ordered AlSe0.875S0.125 [Pm] by r²SCAN+D3(BJ) => mean distance from the Al site to its 4 nearest neighbours 2.461 Å
ordered Hf0.5Zr0.5O2 [I4_1/a], uniaxial strain ε = +1.5% along [001] by GLLB-SC => mean electron mass 1.23 electron masses
wurtzite zinc telluride [P6_3mc], under biaxial strain of +2.4% in the (0001) plane by DFT (PBE) (remark: without LO-TO splitting) => top optical phonon 164 cm⁻¹ [experiment: unstrained ZnTe (zinc blende, F-43m): highest zone-centre phonon 177 cm⁻¹ (single crystal, 300 K, off-resonance Raman)]
InGaO3 [R3c], uniaxially strained by +1.6% along [11-20], zero transverse strain by DFT (PBEsol) => mean distance to the nearest neighbour 1.986 Å, shortest distance from Ga to its first shell of neighbours 1.947 Å, longest distance from Ga to its first shell of neighbours 2.134 Å
Ir2Si [P6_3/mmc], pressure: 20 GPa by DFT-LDA (remark: without LO-TO splitting) => top optical phonon 413 cm⁻¹
GeSSe [Cc], -3% uniaxial strain along [001] by DFT (PBEsol) => calculated band gap 1.76 eV
ordered CdS0.5Te0.5 [P3m1] by Stillinger-Weber (force field) => volume 29.1 Å³ per atom
MoReS4 [P-6m2] by rev-vdW-DF2 => energy of formation -0.74 eV per atom
Ba2SnTiO6 [Fm-3m], pressure: 3 GPa by DFT (PBE) => volume 13.8 Å³ per atom
ordered Ga0.75Al0.25N [Pm] by r2SCAN meta-GGA => hole mass (harmonic mean over directions) 0.634 m_e, shear modulus (Hill average) 118.3 GPa, Young's modulus (Hill average) 296.6 GPa, Poisson's ratio (Hill average) 0.254, Vickers hardness (empirical estimate) 17.86 GPa
Rb2PbCdCl6 [P4/mmm] by HSE06@PBE => calculated band gap 1.81 eV
Ti6GaSn [P-6m2] by DFT (PBEsol) => density 5.950 g/cm³, mean distance to the nearest neighbour 2.844 Å, lattice constant a 5.738 Å, lattice constant c 4.656 Å, mean distance from the Ti site to its 12 nearest neighbours 2.864 Å